DFT results

Calculations on the point defect Bi_Pt (next to 6 Se) in Pt₃S₂Se₄ (P3̄m1, No. 164) (site fraction 1/12) with PET-MAD-S 1.6 (machine-learned potential) (remark: doubtful: it includes the strain energy of another functional's geometry) yield an energy of substitution of 1.31 eV.
With rev-vdW-DF2, we obtain for GeSb₂STe₃ (R3m, No. 160) an atomic volume of 29.0 Å^3/atom.
Calculations on the point defect P_S (next to 2 Zn) in MgCd₂ZnS₂O₂ (Amm2, No. 38) (site fraction 1/8) with DFT (PBE) yield a lattice parameter a of 3.786 Å, a cell length b of 8.790 Å, a c-axis lattice parameter of 9.454 Å, an average distance from the dopant site to its 2 nearest neighbors of 2.334 Å and an atomic volume change ΔΩ/Ω_0 of 0.394 %.
With DFT (LDA), we obtain for a neutral Nb vacancy in HfNbN2 (P-3m1) (32-atom cell, from the pure elements) an E_f of 3.08 eV.
Experiment gives WMoSe4 (alloy, P63/mmc) a smallest direct gap of 1.56 eV (optical absorption at room temperature). With r2SCAN+rVV10, we obtain for WMoSe₄ (Pm, No. 6) a calculated minimum direct band gap of 1.384 eV.
Calculations on Hf₄TaC₅ (I4/m, No. 87) with MS2 yield an electronic density of states near the Fermi level (within about 0.4 eV) of 0.177 states/eV per atom.
Calculations on a SrPbTe₂(112̄0) slab (R3̄m, No. 166) (7.1 Å slab) with HSE06@PBE yield a calculated energy gap of 1.08 eV.
Calculations on InSn3 (I4/mmm) with revPBE yield a bulk modulus of 36 GPa.
With r2SCAN+D3(BJ), we obtain for Hf₂Sn₂S₃Se₅ (Cm, No. 8) (remark: doubtful) a m_h* (harmonic average over directions) of 0.641 mₑ.
Calculations on a RuNiGe₂(0 0 1) slab (P2₁, No. 4) (9.5 Å slab) with DFT (PBEsol) yield an electronic density of states near the Fermi level (within about 0.2 eV) of 0.593 states/eV per atom.
Calculations on the (110) surface of B2 CoAl (Pm-3m) (6.0 Å film) with DFT (r2SCAN) yield an electronic density of states near the Fermi level (within about 0.2 eV) of 0.734 states/eV per atom.
Calculations on a NbIrGe(0 0 1) slab (Pnma, No. 62) (7.5 Å slab) with DFT (PBE) yield a calculated energy gap of 0.00 eV.
As measured, Co (fcc, Fm-3m) has a work function of 5 eV. With DFT (PBE), we obtain for the (111) surface of Co (Fm-3m) (10.0 Å film) a work function φ of 3.88 eV.
With PBE+D3, we obtain for a Mg₃H₂Cl₄(1 0 0) slab (I4/mmm, No. 139) (3.6 Å slab) an electron affinity of 3.21 eV.
With DFT (r2SCAN), we obtain for β-diniobium nitride an electronic density of states near the Fermi level (within about 0.2 eV) of 0.364 states/eV per atom.
With DFT (PBE), we obtain for a magnesium germanium nitride(112̄0) slab (R3̄m, No. 166) (8.9 Å slab) an ionization energy of 4.36 eV.